First-principles data

Compound, Symmetry, System, Functional, Remark, Result, expt.
2H-silver indium oxide, -, -2% biaxial strain in the (0001) plane, DFT-LDA, -, volume 14 Å³/atom, unstrained AgInO2 (R-3m): volume 14.63 Å³/atom (diffraction)
CaCu5, P6/mmm, +1.5% biaxial strain in the (0001) plane, r²SCAN, doubtful, energy relative to the unstrained cell 1.868 meV/atom, -
HfZrNbN3, P3m1, -, GGA-PBEsol, -, volume 11 Å³/atom, -
carbon (C), Fd3̄m, -0.5% uniaxial strain along [110], PBE0@PBE, -, computed band gap 5.9 eV, "unstrained C (diamond, Fd-3m): band gap 5.5 eV"
Cs1 F7 Mn1 Rb2, P4/mbm, -, PBE+U, -, largest spin moment on one atom 2.970 μB, -
Cd2 In1 Pd1, F4̄3m, -, WC, -, density of states within about 0.2 eV of the Fermi level 0.262 states/eV per atom; mean Fermi velocity 11.23 10⁵ m/s, -
Si2 Sn1, I4/mmm, -, PW91, doubtful: it includes the strain energy of another functional's geometry, energy relative to the I-4m2 structure 266.3 meV/atom, -
tin selenide (SnSe), -, "atomically thin sheet, +1.2% biaxial strain in its plane", SevenNet-0 (machine-learned potential), -, "energy relative to the unstrained cell 1.750 meV/atom; mean in-plane stress, positive in tension 0.474 N/m", -
zinc-blende tantalum carbide, -, -, GGA-PBE, -, elastic constant C44 85.63 GPa; Poisson's ratio (Hill average) 0.340; longitudinal speed of sound in a polycrystal 5.417 km/s; transverse speed of sound in a polycrystal 2.670 km/s; elastic Debye temperature 369.3 K, "TaC (NaCl type, Fm-3m): Debye temperature 572 K (from elastic constants); TaC (face centered cubic, Fm-3m): Poisson's ratio 0.24"
Cu1 Lu1 O2, R3̄m, at 1.5 GPa, AM05, -, computed smallest direct gap 2.765 eV, -
zinc selenide (ZnSe), R3m, -, mBJ, -, mean electron mass 0.19 m_e, ZnSe (F-43m): electron mass 0.14 m_e (298 K)
Ga1 In1 Se2, R3m, -, optB88-vdW, -, lowest optical phonon at the zone centre (negative if imaginary) 41.38 cm⁻¹, -